Simulation summary

- NiCo4Ge2 (space group R-3m), -0.75% biaxial strain in the (0001) plane: BEEF-vdW density of states within about 0.2 eV of the Fermi level 0.934 states/eV per atom, spin polarisation near the Fermi level -33.42 %, largest spin moment on one atom 0.625 μB
- AgBa2SbO6 (space group I4/m), uniaxial [001] strain of +2.4%: HSE06 volume 15 Å³ per atom
- alpha-O (space group C2/m), started as C2/c: r2SCAN+D3(BJ) magnetic moment 1.0 μB per atom
- AuUCsTe3 (space group Cmcm), ε_biax = +2.4% in the (010) plane: PBEsol volume 35 Å³ per atom
- IrFe4 (space group I4/m): PET-OMat-S (machine-learned potential) volume 12 Å³ per atom
- NbSrNO2 (space group P4mm): PET-MAD-S 1.6 (machine-learned potential) bulk modulus 105 GPa
- InAl5N5Sb (space group Cm): AM05 density of states within about 0.4 eV of the Fermi level 0.130 states/eV per atom
- α2-trititanium aluminide, ε_biax = -1.2% in the (10-10) plane: EAM (force field) volume 17 Å³ per atom; vs expt.: unstrained Ti3Al (P63/mmc): volume = 16.72 Å³/atom (300 K, diffraction)
- Ti2PSb (space group P63/mmc), uniaxial [11-20] strain of +2%, laterally clamped: optB88-vdW computed band gap 0.0 eV
- GaSr3 (space group P4/mmm): HSE12s (remark: doubtful) mean Fermi velocity 3.849 10⁵ m/s
- AlMg4Se5 (space group I4/mmm): PET-OMAD-S (machine-learned potential) bulk modulus 61 GPa
- NiCo4RhRu2 (space group P4/mmm): HSE06 (remark: doubtful: it includes the strain energy of another functional's geometry) formation energy 0.1 eV per atom